Simulation summary

Formula	Symmetry	System	Functional	Remark	Cell volume per atom [Å³ per atom]	lab value
Pb2FeTaO6	Fm-3m	+2% uniaxial strain along [111]	SevenNet-l3i5 (machine-learned potential)	not the ground state	13	-
Al₂PtTa	I4/mmm, No. 139	-	DFT (PBEsol)	-	15	-
4H-silicon carbide	P6₃mc, No. 186	+1% biaxial strain in the (0001) plane	PET-OMAD-S (machine-learned potential)	-	11	unstrained SiC (24-layer polytype, R3m): volume = 10.37 Å³/atom (diffraction)
PbSn₂Si	R3m, No. 160	-	PET-OMAD-S (machine-learned potential)	-	32	-
rutile germania	P4₂/mnm, No. 136	-0.8% uniaxial strain along [100]	DFT-LDA	-	9	unstrained GeO2 (P42/mnm): volume = 9.23 Å³/atom (diffraction)
BiAg₂Sb	P6̄m2, No. 187	-	DFT (PBE)	-	25	-
CdZnMg₄O₆	Pm, No. 6	+0.5% biaxial strain in the (001) plane	DFT (PBEsol)	-	10	-
niobium phosphide	I4₁md, No. 109	at 7.5 GPa	DFT (PBEsol)	-	15	-
BiInNi₂	Immm, No. 71	-	DFT (PBE)	-	18	-
wurtzite cadmium telluride	P6₃mc, No. 186	-	PET-MAD-S 1.6+D3(BJ) (machine-learned potential)	-	35	CdTe (F-43m): volume = 34.01 Å³/atom (diffraction)
ordered Hf₀.₅Ti₀.₅O₂	Pmmm, No. 47	+0.75% uniaxial strain along [010]	rSCAN	-	11	-
TiZrSr₂O₆	I4/m, No. 87	-	DFT (PBE)	-	13	-
SnSSe	Cc	-	PBE+D3(BJ)	-	28	-
CoTiSi	Pnma, No. 62	-	DFT (PBEsol)	-	13	-
rock-salt silver chloride	-	-	SCAN	-	21	volume = 21.33 Å³/atom (diffraction)
CuAu-ordered Ga₀.₅Al₀.₅N	-	-	MACE-MPA-0+D3(BJ) (machine-learned potential)	-	11	-
AlBNAs	P3m1, No. 156	-	r2SCAN meta-GGA	-	12	-
BiAgK₂	Cmcm, No. 63	+1.5% uniaxial strain along [100]	DFT (PBE)	-	37	unstrained BiAgK2 (C2221): volume = 35.01 Å³/atom (diffraction)
alpha-lead(II) fluoride	Pnma, No. 62	+2.4% biaxial strain in the (001) plane	vdW-DF-cx	-	16	unstrained PbF2 (Pnma): volume = 16.01 Å³/atom (diffraction)
half-Heusler lanthanum platinum bismuthide	-	-	DFT (PBEsol)	-	27	-
VGe₂Sb	R3m, No. 160	-	PET-OMat-S (machine-learned potential)	-	20	-
rhombohedral antimony	-	at 0.5 GPa	SevenNet-l3i5 (machine-learned potential)	-	32	Sb (R-3m) at ambient pressure: volume = 29.96 Å³/atom (4 K, diffraction)
AlBNP	P6̄m2, No. 187	+1.5% biaxial strain in the (0001) plane	PBE+D3	-	15	-
MoHfO₅	Pm, No. 6	-	PET-OMat-S+D3(BJ) (machine-learned potential)	-	14	-
ordered Sc₀.₇₅Ga₀.₂₅N	R3̄m, No. 166	-	DFT (PBEsol)	-	11	-
GaB₃N₃P	Pmm2, No. 25	-	PET-OMat-S+D3(BJ) (machine-learned potential)	-	12	-
Pt₂FeCuF₁₂	P1̄, No. 2	-	DFT (PBEsol)	-	12	-
ordered MoS₁.₅Te₀.₅	Imm2, No. 44	+0.75% biaxial strain in the (010) plane	MACE-MPA-0+D3(BJ) (machine-learned potential)	-	20	-
Ni₃PtSi₄	Pm, No. 6	-	DFT (PBE)	-	13	-
beta-tantalum	P4₂/mnm, No. 136	-	DFT (PBEsol)	-	18	Ta (P-421m): volume = 18.41 Å³/atom (diffraction)
B₅N₂As₃	Imm2, No. 44	-	DFT (PBE)	-	10	-
wurtzite aluminum nitride	-	-0.75% biaxial strain in the (0001) plane	PET-OMAD-S+D3(BJ) (machine-learned potential)	-	10	unstrained AlN (P63mc): volume = 10.43 Å³/atom (diffraction)